Simulation summary

When AgRb2AsF6 (Fm-3m, #225) is calculated with r2SCAN, the volume per atom is 17.4 Å3/atom.
We ran PET-MAD-S 1.6 (machine-learned potential) on the titanium niobium tin arsenide TiNbSn2As2 (P4mm, #99) (+4.5% biaxial strain in the (001) plane) and found that its volume per atom is 21.2 Å3/atom.
We ran PET-MAD-S 1.6+D3(BJ) (machine-learned potential) on α-krypton difluoride (at 1 GPa) and found that its volume per atom is 18.2 Å3/atom.
We ran PBEsol on ordered Rb0.4Na0.6Br (C2/m, #12) and found that its volume per atom is 31.9 Å3/atom.
We ran r2SCAN+D3(BJ) on C2N2Se3 (Pnma, #62) and found that its volume per atom is 21.1 Å3/atom. Experiment gives it a volume of 21.32 Å³/atom (125 K, diffraction).
When 18R-zinc sulfide (R3m, #160) is calculated with PBEsol, the volume per atom is 19.2 Å3/atom. When ZnS (16-layer polytype, P63mc) is measured, the volume is 19.78 Å³/atom (diffraction).
When the indium bismuth selenide InBiSe2 (C2/c, #15) is calculated with r2SCAN, the volume per atom is 28.6 Å3/atom.
When the Rh-Co-Pt compound RhCo6Pt (P4/mmm, #123) (-3% biaxial strain in the (100) plane) is calculated with PBEsol, the volume per atom is 11.3 Å3/atom.
We ran r2SCAN on Ga3BP4 (P-4m2, #115) (Pmm2 order) and found that its volume per atom is 17.9 Å3/atom.
When CS2 (Cmce) (at 3 GPa) is calculated with rVV10, the volume per atom is 20.5 Å3/atom.
We ran PBEsol on the Mg-Ga-Al compound Mg2GaAl2 (P2/m, #10) and found that its volume per atom is 18.6 Å3/atom.
When Al4GaN2P3 (I-4m2, #119) is calculated with PET-OMAD-S (machine-learned potential), the volume per atom is 15.7 Å3/atom.